Simulation summary

Task: estimate the HSE06 result for AuInCl₄ (C2/c).
Answer: theoretical least direct gap 2.88 eV

Task: estimate the HSE06 result for Nd₂ZnO₄ (Pmm2) (remark: 4f levels left out).
Answer: theoretical least direct gap 3.38 eV

Task: estimate the r²SCAN+D4 result for PH₄Br (phosphonium bromide) (P4/nmm).
Answer: theoretical least direct gap 4.73 eV

Task: estimate the r²SCANh result for Ca₂RuH₄ (Cmcm).
Answer: theoretical least direct gap 1.34 eV, density 3.36 g/cm³ and energy above competing phases 42 meV/atom

Q: What does HSEsol give for monoclinic Cu2GeS3 (Cc)?
A: The theoretical least direct gap is 1.39 eV, the density is 4.56 g/cm³ and the energy above competing phases is -28 meV/atom.
In the lab, Cu2GeS3 (Cc) shows a band gap of 1.59 eV (exciton photoluminescence) and a density of 4.36 g/cm³.

Task: estimate the r²SCANh result for SrLa₂Al₂O₇ (I4mm).
Answer: theoretical least direct gap 4.41 eV, density 6.20 g/cm³ and energy above competing phases 4 meV/atom

Q: What does HSE06 give for LiMgAlF₆ (P312)?
A: The theoretical least direct gap is 10.07 eV and the density is 2.97 g/cm³.

Q: What does HSE06 give for BaCd2V2O8 (P-3)?
A: The theoretical least direct gap is 5.33 eV.